When SSb6Se6Te2 (Cm) is calculated with HSE06+D3, the average volume per atom is 28.0 Å^3/atom. When CoNi3Ti8 (C2/m) is calculated with MACE-MPA-0 (machine-learned potential), the average volume per atom is 14.7 Å^3/atom. When AlNi4 (Imma) is calculated with EAM (force field), the average volume per atom is 10.9 Å^3/atom. We ran HSE on CdSe3TeZn3 (P3m1) and found that its average volume per atom is 26.0 Å^3/atom. We ran GGA-PBEsol on BaGa (P63/mmc) and found that its average volume per atom is 34.2 Å^3/atom. When Ag5BaMg5Sr (Pmmm) is calculated with GGA-PBEsol, the average volume per atom is 23.3 Å^3/atom. We ran EAM (force field) on AlAuTi (I4mm) (remark: doubtful: it relaxed to a cell whose proportions differ from the given one's by over 8%) and found that its average volume per atom is 17.7 Å^3/atom. When Fe2PdTi3 (P4/mmm) is calculated with EAM (force field), the average volume per atom is 14.9 Å^3/atom. When terbium tantalate (C2/c) is calculated with MACE-MPA-0 (machine-learned potential), the average volume per atom is 12.7 Å^3/atom. When AgAuO3 (Cc) is calculated with r²SCAN, the average volume per atom is 12.9 Å^3/atom. When YGeBi (Cmcm) is calculated with SevenNet-0 (machine-learned potential), the average volume per atom is 26.3 Å^3/atom. We ran r²SCAN on Bi2La3S (P-3m1) and found that its average volume per atom is 32.9 Å^3/atom. When MnFe7B8 (Cm) is calculated with GGA-PBEsol, the average volume per atom is 7.8 Å^3/atom. Measurements on SrRuO3 (Pnma) find a volume of 12.08 Å³/atom (diffraction). We ran HISS on cubic perovskite SRO and found that its average volume per atom is 11.9 Å^3/atom. When Rh3Si (I4/mcm) is calculated with MACE-MPA-0 (machine-learned potential), the average volume per atom is 13.7 Å^3/atom. We ran PET-OMAD-S (machine-learned potential) on CHf2N2Nb2 (Imm2) and found that its average volume per atom is 12.6 Å^3/atom. We ran GGA-PBEsol on Ag6Ca3Si2Sn4 (C2/m) and found that its average volume per atom is 22.1 Å^3/atom. We ran PET-OMat-S (machine-learned potential) on TiFe2Rh (F-43m) and found that its average volume per atom is 13.3 Å^3/atom. When IrLiSbSc (F-43m) is calculated with PET-OMAD-S (machine-learned potential), the average volume per atom is 16.2 Å^3/atom. When HfNiSi2 (P4/nmm) is calculated with PET-OMat-S (machine-learned potential), the average volume per atom is 14.9 Å^3/atom. We ran PET-MAD-S 1.6 (machine-learned potential) on F2HLi (R-3m) and found that its average volume per atom is 8.3 Å^3/atom. When CoGeNb (Pnma) is calculated with r²SCAN, the average volume per atom is 13.9 Å^3/atom. When Ca2InMg3Zn (P-1) is calculated with PET-MAD-S 1.6 (machine-learned potential), the average volume per atom is 25.7 Å^3/atom. When CaInMg (Pnma) is calculated with PET-OMat-S (machine-learned potential), the average volume per atom is 28.0 Å^3/atom. In the lab, CsCdCl3 (Pm-3m) shows a volume of 28.12 Å³/atom (diffraction). We ran LAK on cubic CsCdCl3 (Pm-3m) and found that its average volume per atom is 29.7 Å^3/atom. We ran r²SCAN on ordered Pd2In0.5Ga2.5 (Cm) and found that its average volume per atom is 16.8 Å^3/atom. We ran GGA-PBEsol on AlIrCo4 (F-43m) and found that its average volume per atom is 11.7 Å^3/atom. When AsP3Sc8Se4 (R-3m) is calculated with r²SCAN, the average volume per atom is 19.8 Å^3/atom. We ran GGA-PBEsol on B8Cr3Mn2W (C2) and found that its average volume per atom is 8.1 Å^3/atom. When Sc4Ti2Zn7 (R3m) is calculated with MACE-MPA-0 (machine-learned potential), the average volume per atom is 17.3 Å^3/atom. When CKNSe (P21/c) is calculated with HSE, the average volume per atom is 26.9 Å^3/atom. When Fe4Pd5 (I4/mmm) is calculated with GGA-PBEsol, the average volume per atom is 13.4 Å^3/atom.